Compound  Space group  Case  Functional  Remark  Result  experiment
rhombohedral Cr1 F6 Tl1  R-3, rhombohedral  -  DFT-PBEsol  -  cell length a 5.115 Å; cell parameter along the c axis 14.22 Å; ρ<sub>calc</sub> 5.727 g/cc; mean nearest-neighbour distance 1.932 Å; shortest F–neighbor distance in the first coordination shell 1.894 Å; longest F bond length in the first coordination shell 1.894 Å  -
monoclinic ordered MnP<sub>0.25</sub>As<sub>0.75</sub>  Pm, monoclinic  uniaxially strained by +2.4% along [001]  DFT-PBEsol  -  cell length a 5.306 Å; b 3.267 Å; cell parameter along the c axis 6.066 Å; ρ<sub>calc</sub> 7.508 g/cc; mean nearest-neighbour distance 2.314 Å; shortest P–neighbor distance in the first coordination shell 2.243 Å  -
tetragonal Co1 Mn3 Pd2  P4/mmm, tetragonal  -  DFT-PBEsol  -  mean atomic volume 13.4 A^3/atom  -
orthorhombic C1 Mn2  Pnnm, orthorhombic  uniaxially strained by +1.6% along [010]  WC  -  mean atomic volume 9.5 A^3/atom  -
hexagonal Cu2 Sn1 Zr1  P6<sub>3</sub>/mmc, hexagonal  -  DFT (LDA)  -  density of states N(E) averaged over approximately E<sub>F</sub> ± 0.2 eV 0.253 states/eV per atom  -
trigonal Cd1 Cl6 Cs1 In1  P312, trigonal  -  PET-OMAD-S (machine-learned potential)  without LO-TO splitting  highest Γ-point phonon frequency 260 cm-1  -
hexagonal As1 Pd1 Sr1  P-6m2, hexagonal  -  DFT-PBEsol  doubtful: the average over energy may be far from the value at the Fermi level itself, and can even change the other way  density of states N(E) averaged over approximately E<sub>F</sub> ± 0.2 eV 0.504 states/eV per atom  -
monoclinic Ca5 N2 S1 Se1  Cm, monoclinic  -  DFT (r2SCAN)  -  formation energy from the elements -1.53 eV per atom  -
triclinic Br5 Cs2 Li2 Na1  P1, triclinic  uniaxially strained by +3% along [100]  TASK  -  electron band mass 0.43 m_e  -
Ga3Al3P4As2  P3m1  -  HLE17  -  hole effective mass (harmonic mean over directions) 0.308 m_e  -
trigonal Cd1 Co1 Cs1 H6  P312, trigonal  under 6 GPa pressure  PBEsol+DMFT  -  largest paramagnetic-state d-shell local moment at long times 0.032 μ_B; max. instantaneous d moment 1.179 μ_B  -
monoclinic Nb2 Pt1 S6  C2/m, monoclinic  -  r2SCAN+D3(BJ)  -  ρ<sub>calc</sub> 5.431 g/cc; mean nearest-neighbour distance 2.416 Å; cell length a 12.78 Å; b 3.435 Å; cell parameter along the c axis 8.280 Å; interaxial angle β in the conventional cell 105.3 degrees  -
orthorhombic Ba2 Pb4 Pd1 Pt1  Amm2, orthorhombic  -  PBEsol+DMFT  -  largest paramagnetic-state d-shell local moment at long times 0.011 μ_B; max. instantaneous d moment 0.634 μ_B; mass enhancement factor 1.002  -
trigonal Ag1 F3 Li2  P-3m1, trigonal  -  DFT (r2SCAN)  doubtful  hole effective mass (harmonic mean over directions) 2.983 m_e  -
monoclinic B6 Cr1 Nb1 Ta4  P2/m, monoclinic  -  DFT-PBEsol  -  density of states N(E) averaged over approximately E<sub>F</sub> ± 0.4 eV 0.295 states/eV per atom; Hill shear modulus 168.0 GPa; Young's modulus E in the Hill approximation 415.1 GPa; Poisson's ratio (Voigt–Reuss–Hill average) 0.235; v<sub>L</sub> (polycrystal) 6.540 km s⁻¹; polycrystalline shear wave velocity 3.848 km s⁻¹  -
monoclinic Hf1 S8 Sn2 Zr1  C2/m, monoclinic  -  HSE06@PBE  -  theoretical bandgap energy 1.18 eV  -
orthorhombic Co3 Pd1 Pt1  Imm2, orthorhombic  -  DFT (r2SCAN)  -  total magnetic moment per atom 1.28 μB per atom  -
triclinic C<sub>20</sub>H<sub>16</sub>  P-1, triclinic  under 3 GPa pressure  HSE06+D3  -  theoretical bandgap energy 3.63 eV  -
tetragonal Cu4 Ti3  I4/mmm, tetragonal  +2.4% equibiaxial strain in (001)  LDA (VWN)  -  density of states N(E) averaged over approximately E<sub>F</sub> ± 0.2 eV 0.621 states/eV per atom  -
hexagonal Ga1 Ir1 Ti1  P6<sub>3</sub>/mmc, hexagonal  -  DFT (r2SCAN)  -  elastic stiffness constant C<sub>33</sub> 265.2 GPa; elastic stiffness constant C<sub>44</sub> 22.11 GPa; Poisson's ratio (Voigt–Reuss–Hill average) 0.390; v<sub>L</sub> (polycrystal) 4.741 km s⁻¹; polycrystalline shear wave velocity 2.014 km s⁻¹; Debye temperature from elastic constants 276.5 K  -
orthorhombic Nb1 Ni3  Pmmn, orthorhombic  -  DFT (r2SCAN)  -  formation energy from the elements -0.28 eV per atom  formation enthalpy -130 kJ/mol (give or take 0.049, by calorimetry)
tetragonal Ba2 Ni2 Pd2 Sb3  I-4m2, tetragonal  -  PET-OMat-S (machine-learned potential)  -  mean atomic volume 24.8 A^3/atom  -
cubic Co4 Nb1 Ru1  F-43m, cubic  -  rMS-RPBEl  -  mean atomic volume 12.2 A^3/atom  -
cubic Ga1 Ni1 V6  Pm-3, cubic  -  DFT (r2SCAN)  -  R(589 nm) 66.76 %; 589 nm refractive index 3.131; optical extinction coefficient at a wavelength of 589 nm 4.540; 193 nm refractive index 1.051; optical extinction coefficient at a wavelength of 193 nm 2.349  -
trigonal Hf1 Mn1 O9 Pb3 Ti1  P3m1, trigonal  -  mBJ  -  hole effective mass (harmonic mean over directions) 0.555 m_e; maximum atom-resolved spin moment 2.521 μ_B  -
ZrTa2Fe3  P4/mmm  spins ferromagnetic  DFT-PBEsol  -  mean atomic volume 14.4 A^3/atom  -
anatase-type ZrO<sub>2</sub>  -  -  rigid-ion Morse (force field)  -  mean atomic volume 14.2 A^3/atom  ZrO2 (P21/c): volume 11.72 Å³/atom (diffraction)
orthorhombic B2 O5 Sr2  Immm, orthorhombic  -  DFT (r2SCAN)  -  mean atomic volume 15.8 A^3/atom  B2 O5 Sr2 (P21/c): volume 13.58 Å³/atom (diffraction)
Cd2Si  Fm-3m  -  PET-OMAD-S (machine-learned potential)  without LO-TO splitting  highest Γ-point phonon frequency 180 cm-1  -
cubic La3 Mg1 Ru1  Pm-3m, cubic  +1% equibiaxial strain in (001)  DFT (r2SCAN)  -  mean atomic volume 34.3 A^3/atom  -
tetragonal Ga4 Mn1 Ru3  P4/mmm, tetragonal  -  PET-OMat-S (machine-learned potential)  -  lowest ω<sub>opt</sub>(Γ) (< 0 if imaginary) 62.67 cm-1  -
tetragonal Al1 Na1 Se4 Si1  I-4, tetragonal  -  optB88-vdW  -  mean atomic volume 26.3 A^3/atom  -